First-principles data

Within an optimally tuned hybrid (PBE-based), ZnBa3ON2 (space group P4/mmm) is found to have a tuned fraction of short-range exact exchange of 12.7 % and a spatial spread of the Wannier orbital on which the hybrid functional is tuned of 2.56 Å².

GdTl3 (space group Pm-3m) was studied in r2SCAN, where its density equals 11.94 g/cm³, its decomposition energy (negative if stable) equals -39 meV per atom, its E_coh equals 2.87 eV per atom and its DOS at E_F equals 0.52 per eV per atom.

1T-palladium diselenide was studied in rev-vdW-DF2, where its volume per atom equals 19.9 Å³ per atom. As measured, PdSe2 (Pbca) has a volume of 21.20 Å³/atom (diffraction).

NiMnF6 (space group R-3) was studied in r2SCAN+rVV10, where its volume per atom equals 10.8 Å³ per atom.